compound	symmetry	system	expt.	theory	V/N [Å^3/atom]
RhBaSi	P4/nmm	-	-	r2SCAN+rVV10	27.9
CuHfGe2	P4/nmm	-	-	DFT (r2SCAN)	16.1
Fe5AlSi4	P212121	-	-	DFT (r2SCAN)	11.2
Co2PrGe2	I4/mmm	-	-	DFT (r2SCAN)	16.9
LuTeCl	C2/m	-	-	vdW-DF-cx	30.5
antifluorite Na2Po	-	-	-	r2SCAN+rVV10	34.0
rock salt MnO	Fm-3m	-	volume = 10.96 Å³/atom (diffraction)	r2SCAN+U	11.0
ScCo6P4	P-6m2	-	-	DFT (r2SCAN)	11.3
InLa4	I4/m	-	-	r2SCAN+rVV10	32.5
Pd4Li7H6	I4/mmm	spin-restricted	-	DFT (r2SCAN)	10.1
MgZnS2	I-42d	-	-	DFT (r2SCAN)	21.1
LaBaSi	P4/nmm	-	-	DFT (PBE)	34.3
ordered ThSe0.5S0.5	R-3m	-	-	DFT (r2SCAN)	24.8
CdSO4	I41/a	-	CdSO4 (Pmn21): volume = 12.12 Å³/atom (diffraction)	DFT (r2SCAN)	11.2
Au2ThLa	Amm2	-	-	DFT (r2SCAN)	27.1
CuZrGe	Pnma	-	-	DFT (r2SCAN)	16.1
CsCl-type RhMg	Pm-3m	-	volume = 14.88 Å³/atom (diffraction)	DFT (r2SCAN)	14.7
Sn3O4	P21/c	-	-	r2SCAN+rVV10	16.1
PtRuHo2	Fm-3m	-	-	DFT (r2SCAN)	19.7
MnMg2LiH6	Fm-3m	-	-	DFT (r2SCAN)	7.3
Ce2CsN3	P-3m1	-	-	r2SCAN+rVV10	18.8
Ni6Ac2La3Si6	I4/mmm	-	-	r2SCAN+rVV10	19.3
ordered CrTe0.5Se0.5	P4/mmm	-	-	DFT (r2SCAN)	21.4
TiTeS	P3m1	-	-	r2SCAN+rVV10	23.9
PbPd2Ca5	I4/mcm	-	-	DFT (r2SCAN)	28.4
ilmenite-type SnTiO3	-	-	-	r2SCAN+rVV10	15.2
TiW2Cu	P4/nmm	-	-	DFT (r2SCAN)	14.9
ThHf2Sb	Cmcm	-	-	DFT (r2SCAN)	25.9
TbAlCH	R-3m	-	-	DFT (r2SCAN)	12.3
RbLaS2	R-3m	-	volume = 30.54 Å³/atom (293 K, diffraction)	DFT (r2SCAN)	30.9
AlPdBa	P4/nmm	-	-	DFT (r2SCAN)	29.1
ZrVSi	P4/nmm	-	volume = 16.41 Å³/atom (diffraction)	DFT (r2SCAN)	16.3